Simulation summary

PBEsol predicts that the (10-10) surface of ScPt3Al2 (P63/mmc) (11.1 Å film) has an electron work function of 4.53 eV.
HSE06 gives a neutral O vacancy in Hg2OCl (C2/c) (32-atom cell, from the pure elements) a formation energy E$_{f}$ of 1.40 eV.
HSE06 gives VRuAg$_{2}$(100) surface (P4/nmm) (8.8 Å film) an electron work function of 4.19 eV.
HSE06 predicts that a neutral Se-site vacancy (site 1 of 2) in Y$_{4}$ZnSe$_{3}$ (I4/mmm) (32-atom cell) has a mean density of states in a window of roughly ±0.4 eV centred on E$_{F}$ of 0.411 states/eV per atom.
HSE06 gives Nb2Ta3Al (R-3m) a calculated energy band gap of 0.00 eV.
SG4 gives a neutral Ca-site vacancy in Ca$_{3}$Ir$_{4}$Ge$_{4}$ (I$\bar{4}$3m) (33-atom cell, from the pure elements) (remark: doubtful: it includes the strain energy of another functional's geometry) a formation energy E$_{f}$ of 2.86 eV.
TM gives Fe incorporated on the Ir sublattice (site 2 of 2) in RuIr$_{3}$ (I4/mmm) (1 in 24) (remark: doubtful) a cell spin magnetic moment of 2.498 μB.
HSE06 predicts that Te incorporated on the As sublattice in chalcopyrite ZnSiAs$_{2}$ (I$\bar{4}$2d) (12.5% Te) has a calculated widest DOS gap near the Fermi level E$_{F}$ of 0.846 eV and a calculated HOMO-LUMO gap of 0.000 eV. As measured, undoped ZnSiAs2 (I-42d) has a band gap of 1.7 eV.
HSE06 gives Pd$_{2}$NiAu(110) surface (P4/mmm) (3.9 Å film) (remark: doubtful: the cells may be in different spin or electronic states, so their differences needn't come from the stated change) a mean density of states in a window of roughly ±0.2 eV centred on E$_{F}$ of 0.282 states/eV per atom and a spin polarization around the Fermi energy of 5.46 %.
LDA+U gives a sheet of FePd2O6 (P-31m) (1 layer) an electron work function of 7.43 eV.
r2SCAN+D3(BJ) gives Cu incorporated on the Ti sublattice in ordered Zr$_{0.5}$Ti$_{0.5}$Te$_{2}$ (P2/m) (1 in 4) a mean density of states in a window of roughly ±0.4 eV centred on E$_{F}$ of 0.424 states/eV per atom.
LDA gives K$_{4}$InBr$_{2}$Cl$_{3}$ (C2/m) (remark: doubtful: it includes the strain energy of another functional's geometry) a ΔE$_{f}$ of -1.79 eV/atom.